Task: estimate the DFT-r2SCAN result for SrLaCu₄ (P6/mmm).
Answer: volume per atom 21.5 Å^3/atom

Task: estimate the DFT-r2SCAN result for NaCN2H (Pbcm).
Answer: volume per atom 11.6 Å^3/atom
When NaCN2H (Pbcm) is measured, the volume is 11.86 Å³/atom (diffraction).

Task: estimate the DFT-r2SCAN result for NaAlGe₂O₆ (P2₁).
Answer: volume per atom 17.0 Å^3/atom

Q: What does DFT-r2SCAN give for CuCd₃ (P6₃/mmc)?
A: The volume per atom is 18.3 Å^3/atom.

Task: estimate the DFT-r2SCAN result for neodymium oxyselenide (Nd₂O₂Se) (P3̄m1).
Answer: volume per atom 19.6 Å^3/atom
As measured, it has a volume of 19.12 Å³/atom (diffraction).

Task: estimate the DFT-r2SCAN result for GdRuC (P6̄m2).
Answer: volume per atom 15.8 Å^3/atom

Task: estimate the r²SCAN+rVV10 result for ThSnBr₆ (P4₂/m).
Answer: volume per atom 31.1 Å^3/atom

Task: estimate the DFT-PBE result for LaAc3 (Pm-3m).
Answer: volume per atom 43.3 Å^3/atom

Task: estimate the DFT-PBE result for VZn₃ (Pm3̄m).
Answer: volume per atom 14.0 Å^3/atom
Experimentally, VZn3 (Pm-3m) has a volume of 14.24 Å³/atom (diffraction).

Task: estimate the DFT-PBE result for BaPd₅ (P6/mmm).
Answer: volume per atom 19.8 Å^3/atom

Task: estimate the DFT-PBE result for Cu₃ZnTe₄ (P3̄m1).
Answer: volume per atom 27.6 Å^3/atom

Q: What does DFT-PBE give for BaCuAu (P6̄m2)?
A: The volume per atom is 27.1 Å^3/atom.

Task: estimate the DFT-r2SCAN result for hexagonal diiron phosphide.
Answer: volume per atom 10.9 Å^3/atom
In the lab, it shows a volume of 11.46 Å³/atom (295 K, diffraction).

Q: What does DFT-r2SCAN give for Mg₁₅Os₆As₂H₃₆ (Imm2)?
A: The volume per atom is 9.6 Å^3/atom.

Task: estimate the r²SCAN+D4 result for CuAlTe2 (Pmc21).
Answer: volume per atom 27.1 Å^3/atom

Q: What does DFT-r2SCAN give for Ba₂Cu₃Si (P6/mmm)?
A: The volume per atom is 25.1 Å^3/atom.

Q: What does DFT-r2SCAN give for RbPbBiF6 (Cmcm)?
A: The volume per atom is 17.5 Å^3/atom.

Q: What does DFT-r2SCAN give for BaSc2Cu3 (I4/mmm)?
A: The volume per atom is 25.7 Å^3/atom.

Q: What does r²SCAN+rVV10 give for Lu₄In₂Se₇ (Amm2)?
A: The volume per atom is 27.9 Å^3/atom.

Q: What does r²SCAN+rVV10 give for Li₁₂MgTa₄O₁₇ (I4/m)?
A: The volume per atom is 8.9 Å^3/atom.

Task: estimate the DFT-r2SCAN result for Mo₁₂Al₃Si (Pmmm).
Answer: volume per atom 15.0 Å^3/atom

Q: What does DFT-r2SCAN give for NaZnZr₂F₁₁ (C2/m)?
A: The volume per atom is 14.2 Å^3/atom.
Experiment gives it a volume of 13.96 Å³/atom (293 K, diffraction).

Task: estimate the DFT-r2SCAN result for Rb₂BaW₂O₈ (R3̄m).
Answer: volume per atom 18.4 Å^3/atom

Q: What does r²SCAN+rVV10 give for ZrSnTe (P4/nmm)?
A: The volume per atom is 24.2 Å^3/atom.

Q: What does DFT-r2SCAN give for Rh2GeBi (P21/c)?
A: The volume per atom is 17.9 Å^3/atom.

Task: estimate the DFT-r2SCAN result for HfPd₂Pt (P4/mmm).
Answer: volume per atom 15.9 Å^3/atom

Task: estimate the r²SCAN+U result for lithium manganese oxide (LiMn₂O₄) (P2/m).
Answer: volume per atom 9.5 Å^3/atom
Experimentally, LiMn2O4 (Fd-3m) has a volume of 10.02 Å³/atom (diffraction).

Q: What does DFT-r2SCAN give for Pd6As2P (P-62m)?
A: The volume per atom is 15.1 Å^3/atom.

Task: estimate the r²SCAN+rVV10 result for thorium silicate (ThSiO₄) (P2₁/c).
Answer: volume per atom 12.3 Å^3/atom
Measurements on it find a volume of 12.38 Å³/atom (diffraction).

Q: What does r²SCAN+rVV10 give for La2TeS2 (P-3m1)?
A: The volume per atom is 30.1 Å^3/atom.

Q: What does DFT-r2SCAN give for SrCdSiS4 (Ama2)?
A: The volume per atom is 24.2 Å^3/atom.

Q: What does DFT-r2SCAN give for Ba₃AlN₃ (P6₃/m)?
A: The volume per atom is 23.2 Å^3/atom.